| Compound | Symmetry | Case | Functional | Remark | Result | observed |
|---|---|---|---|---|---|---|
| carbon oxysulfide | R3m, no. 160 | at 2 GPa | HSE06+D3 | without LO-TO splitting | top optical phonon 2096 cm-1 | COS (R3m): highest zone-centre phonon = 2004 cm⁻¹ (film, 65 K, infrared transmission at normal incidence) |
| NbRu6Si5 | Cmmm | - | PET-OMat-S (machine-learned potential) | without LO-TO splitting | top optical phonon 411 cm-1 | - |
| GeSb2Te4 | R-3m | +3% biaxial strain in the (0001) plane | r2SCAN | doubtful | energy relative to the unstrained cell 9.679 meV/atom | - |
| chalcopyrite CuBS2 | - | - | PET-OMAD-S (machine-learned potential) | - | volume 13.8 Å³/atom | - |
| Pd5Pt4 | C2/m, no. 12 | - | r2SCAN | - | density of states within about 0.2 eV of the Fermi level 1.808 states/eV per atom | - |
| MnFePdNi | P2/m, no. 10 | - | PBEsol | not the ground state | density of states within about 0.2 eV of the Fermi level 0.845 states/eV per atom; mean Fermi velocity 3.217 10⁵ m/s; spin polarisation near the Fermi level -45.85 %; shear modulus (Hill average) 78.35 GPa; Young's modulus (Hill average) 204.3 GPa; largest spin moment on one atom 3.378 μB | - |
| BaSrMgGa2Sb4 | Cm, no. 8 | on the lattice of BaSrMgGa2As4 | r2SCAN | - | density of states within about 0.2 eV of the Fermi level 0.319 states/eV per atom | - |
| Ca4AsSe2Cl | I4/mmm | - | PBEsol | - | volume 25.3 Å³/atom | - |
| Pt2Ni3B2 | C2/m | at 1.5 GPa | r2SCAN | - | reflectance at 589 nm 58.90 %; refractive index at 589 nm 2.548; extinction coefficient at 589 nm 3.494; refractive index at 193 nm 1.839; extinction coefficient at 193 nm 1.653 | - |
| LiTbNiSn | F-43m | - | HSE06 | - | net moment 1.50 μB/atom | - |
| Cs2CdTe2 | Ibam, no. 72 | - | HSE06 | - | calculated band gap 2.72 eV | - |
| cubic zinc dioxide | - | -3% uniaxial strain along [111] | r2SCAN | - | energy relative to the unstrained cell 5.062 meV/atom; uniaxial stress, positive in tension -5.421 GPa | - |
| YAgO2 | R-3m, no. 166 | - | rSCAN | doubtful | hole mass (harmonic mean over directions) 0.852 m_e | - |
| Sn2BiNbO6 | R3, no. 146 | - | evGW@r2SCAN | - | calculated band gap 3.53 eV | - |
| Co5Cu2Ti7 | P4/mmm, no. 123 | - | r2SCAN | doubtful: it includes the strain energy of another functional's geometry | energy of formation -0.22 eV/atom | - |
| zinc-blende MgSe | F-43m | +3% biaxial strain in the (001) plane | LDA | - | energy relative to the unstrained cell 5.348 meV/atom; mean in-plane stress, positive in tension 1.077 GPa | - |
| GaAl3SbAs3 | P3m1 | +2.4% biaxial strain in the (0001) plane, other dimensions held | HSE06 | - | calculated smallest direct gap 0.532 eV; energy relative to the unstrained cell 13.97 meV/atom; mean in-plane stress, positive in tension 3.642 GPa | - |
| TaCo4Si5 | P4/mmm, no. 123 | - | HSE06 | without LO-TO splitting | top optical phonon 453 cm-1 | - |
| Li8Se3SO16 | P2, no. 3 | - | HSE06 | - | energy of formation -1.55 eV/atom | - |
| SrCuZnAs2 | C2, no. 5 | - | PET-OMAD-S (machine-learned potential) | - | energy of formation -0.55 eV/atom | - |
| In2Ga2PAs3 | F-43m, no. 216 | - | HSE06 | - | calculated smallest direct gap 0.706 eV | - |
| Ba3Nb2HfO9 | P-3m1, no. 164 | - | PBEsol | - | energy of formation -3.17 eV/atom | - |
| Ta3MnFe2 | P4/mmm, no. 123 | - | TM | - | calculated band gap 0.00 eV | - |
| ZnIn8 | I4/mmm, no. 139 | at 2 GPa | SCAN+rVV10 | - | volume 23.4 Å³/atom | - |